r²SCAN gives Li2LaSbS4 in #5 an energy of formation of -1.4 eV/atom. r²SCAN gives CaPbI4 in #51 a density-of-states mass of the electrons of 1.52 mₑ, an electron mass in the lightest direction of 0.10 mₑ, an electrons' distance to the next band at their edge of 1.18 eV, a density-of-states mass of the holes of 0.87 mₑ, a hole mass in the lightest direction of 0.73 mₑ and a hole mass in the heaviest direction of 1.36 mₑ. r²SCAN gives NaAgAl in Cmcm a lowest plasma frequency of any direction of 3.10 eV, a highest plasma frequency of any direction of 6.81 eV, a root-mean-square Fermi velocity of 10.04 10⁵ m/s, a resistivity times mean free path of 16.3 10⁻¹⁶ Ω m², a resistivity times mean free path, along the best axis of 11.2 10⁻¹⁶ Ω m² and a resistivity times mean free path, along the worst axis of 47.0 10⁻¹⁶ Ω m². r²SCAN predicts that AcNi2 in #227 has an energy of formation of -0.1 eV/atom. linear response in PBEsol predicts that La3NiPt4 in #174 has an electron-phonon coupling λ of 0.29. HSE predicts that MgS2 in #58 has a theoretical band gap of 3.0 eV. r2SCAN+rVV10 predicts that Na2Sb2B2O7 in P-3m1 has a volume of 12 Å³/atom. PET-OMAD, anharmonic (SCPH) (on a structure that the potential relaxed and DFT didn't) predicts that LiCd4P3 in #166 (temperature: 300) has a lowest static frequency in the superlattice at 300 K by SCPH in a learned potential of -24 cm⁻¹, a static frequency of the softest mode that doubles the cell at 300 K by SCPH in a learned potential of -24 cm⁻¹, a static frequency of the lowest optical mode at Γ, if it's polar, at 300 K by SCPH in a learned potential of -15 cm⁻¹ and an anharmonicity σ at 300 K by SCPH in a learned potential of 0.47. GGA-PBEsol gives BaHfAs2O6 in P-3m1 a volume of 19 Å³/atom. GGA-PBEsol predicts that Li2MgCl4 in #36 has an energy of formation of -1.8 eV/atom. r2SCAN, averaged at 300 K gives SbOI in #64 a mean hole mass of 0.85 mₑ. r2SCAN, for the best-conducting or the mean polarisation gives ScNi2Al in #225 an energy of the lowest plasmon for the best-conducting or the mean polarisation of 15.53 eV. r2SCAN+U predicts that CuCrO2 in #62 has a theoretical least direct gap of 1.36 eV. As measured, CuCrO2 (R-3m) has a smallest direct gap of 3.24 eV (powder, 295 K, diffuse reflectance). GGA-PBEsol gives CaMg5Pd2 in Amm2 a net moment of 0.0 μB/atom. r²SCAN predicts that Sc2Ag2C in P-3m1 has a volume of 17 Å³/atom. r2SCAN+rVV10 gives PtIn in #191 a net moment of 0.0 μB/atom. r2SCAN+rVV10 gives BiSI in #156 a theoretical Kane energy of the transition across the least direct gap of 1.94 eV and a theoretical height of the onset of absorption above the band gap of 0.11 eV. r2SCAN+rVV10 predicts that Si3(BO3)4 in #220 has a lowest optical vibration at Γ of 56 cm⁻¹ and a highest vibration at Γ, with the longitudinal shift of 1498 cm⁻¹. HSE predicts that LiHgCO3 in #2 has a volume of 14 Å³/atom. r²SCAN predicts that Pb2InNb3O10 in Pmc21 has a net moment of 0.0 μB/atom. r²SCAN gives Mg2Ag2In in I4mm (no spin) a volume of 19 Å³/atom. r²SCAN predicts that SrLu2O(BO3)2 in Pnma has a static permittivity of 10. r2SCAN+rVV10 predicts that CsLi2TlCl4 in #115 has a density of 4.03 g/cm³, an energy above competing phases of 39 meV/atom and a cohesive energy of 3.37 eV/atom. HSE predicts that CaGa2Cl6 in R-3 has a theoretical least direct gap of 5.03 eV.